According to M06-SX, ScMoN₃ (Cmcm, #63) has a calculated smallest direct gap of 1.826 eV. According to MS-B86bl, NbZnPt₂ (P4/mmm, #123) has a formation energy of -0.41 eV/atom. At the EAM (force field) level, Ta4WMo (Amm2) shows a bulk modulus of 215 GPa. According to DFT (r2SCAN), CaScAs (P4/nmm) has a density of 3.790 g/cm³, a mean distance to the nearest neighbour of 2.960 Å, a lattice constant a of 4.213 Å, a lattice constant c of 7.898 Å and a mean distance from the Ca site to its 4 nearest neighbours of 3.073 Å. At the DFT (r2SCAN) level, Ir₃Si (I4/mcm, #140) shows a lattice constant a of 5.254 Å, a lattice constant c of 7.994 Å, a density of 18.21 g/cm³ and a mean distance to the nearest neighbour of 2.472 Å. When it is measured, a = 5.22, c = 7.95 Å (U3Si type) and the density is 18.511 g/cm³ (X-ray). According to DFT (r2SCAN), CaZnPb (P6₃mc, #186) (0.5 GPa) has a lowest optical phonon at the zone centre (negative if imaginary) of 68.47 cm⁻¹. At the DFT-PBEsol level, CuCd₂As₂O₈ (P1̄, #2) (remark: without LO-TO splitting) shows a highest zone-center phonon frequency of 822 cm-1. According to HSE06+D3(BJ), Ge₃Ga₃Sb₃Se₂S (P31m, #157) has a calculated band gap of 0.57 eV. At the QSGW level, GaTaO4 (Cmmm) (+2% uniaxial strain along [100]) shows a calculated smallest direct gap of 4.604 eV. At the DFT-PBEsol level, Ti2IrN (R-3m) shows a volume of 12.1 Å³/atom. At the hybrid DFT (HSE06) level, Rb₂PdF₃Cl (Amm2, #38) shows a calculated band gap of 3.72 eV. According to DFT (r2SCAN), Ba2Zn3Ag (R-3m) has a volume of 25.3 Å³/atom. According to DFT-PBEsol, Mg₂ZnO₃ (I4/mmm, #139) (16 GPa) has a calculated band gap of 2.77 eV. According to HISS, RuRhInSn (F4̄3m, #216) has a density of states within about 0.2 eV of the Fermi level of 0.324 states/eV per atom, a mean Fermi velocity of 4.537 10⁵ m/s, a shear modulus (Hill average) of 68.34 GPa, a Young's modulus (Hill average) of 183.8 GPa, an elastic constant C11 of 287.2 GPa and an elastic constant C12 of 151.6 GPa. According to hybrid DFT (HSE06), MgSc₃N (Pm3̄m, #221) has a formation energy of -0.89 eV/atom. At the DFT (r2SCAN) level, ScAg₃As₂O₈ (C2/m, #12) (8 GPa) shows a volume of 12.4 Å³/atom. At the DFT-PBEsol level, Na₂CdSnSe₂S₂ (C2, #5) shows a hole mass (harmonic mean over directions) of 0.552 m_e, a shear modulus (Hill average) of 6.76 GPa, a Young's modulus (Hill average) of 18.52 GPa, a highest zone-centre vibration of the computed cell of 333.9 cm⁻¹, an energy of mixing from Na2CdSnS4 and Na2CdSnSe4 in the I-4 structure of 1.861 meV/atom and a Poisson's ratio (Hill average) of 0.369. According to PET-OMat-S (machine-learned potential), SnGe2N4 (Imma) (remark: without LO-TO splitting) has a highest zone-center phonon frequency of 734 cm-1. At the DFT-PBEsol level, Mo₄GaC₂As (P6̄m2, #187) (lattice parameters set to V₄GaC₂As values) shows a phonon-limited resistivity at 300 K of 38.6 μΩ cm. At the DFT (LDA) level, wurtzite MgTe (2 GPa) shows a volume of 31.1 Å³/atom. Experimentally, MgTe (P63mc) at ambient pressure has a volume of 33.00 Å³/atom (diffraction). At the PET-MAD-S 1.6 (machine-learned potential) level, K₂MgGeS₄ (I4̄2m, #121) shows a volume of 23.9 Å³/atom. At the hybrid DFT (HSE06) level, PbMg₃Zn₂Se₆ (Cm, #8) shows a mean electron effective mass of 1.54 m_e. According to HLE17, BaBi₂O₆ (P3̄1m, #162) (remark: doubtful) has a hole mass (harmonic mean over directions) of 5.212 m_e. According to hybrid DFT (HSE06), MgBeZn₂S₄ (R3m, #160) has a formation energy of -1.12 eV/atom. At the hybrid DFT (HSE06) level, W₂IrAg (Pmmm, #47) shows a calculated band gap of 0.00 eV. According to MS2, TiAsH (F4̄3m, #216) has a calculated band gap of 0.00 eV. According to hybrid DFT (HSE06), Ti3NbC2N2 (Pmm2) has a calculated band gap of 0.00 eV. At the DFT (r2SCAN) level, ordered Cd₀.₇₅Hg₀.₂₅S₀.₂₅Se₀.₅Te₀.₂₅ (Cm, #8) shows a mean distance from Cd to its 4 nearest neighbours of 2.675 Å and a mean distance from Hg to its 4 nearest neighbours of 2.697 Å. At the MACE-MPA-0 (machine-learned potential) level, 8H-ZnS ((101̄0)-plane biaxial strain: -3.6%, cell clamped out of plane) shows an energy relative to the unstrained cell of 29.34 meV/atom and a mean in-plane stress, positive in tension of -7.051 GPa. At the DFT (r2SCAN) level, Ag2InSn3 (Fmm2) shows a density of 8.125 g/cm³, a mean distance from In to its 15 nearest neighbours of 3.422 Å and a mean distance from Sn to its 15 nearest neighbours of 3.422 Å. At the WC level, LuScO2S (P4mm) shows a calculated smallest direct gap of 3.010 eV. At the DFT (LDA) level, GaP₃ (R3̄m, #166) shows a density of states within about 0.2 eV of the Fermi level of 0.156 states/eV per atom.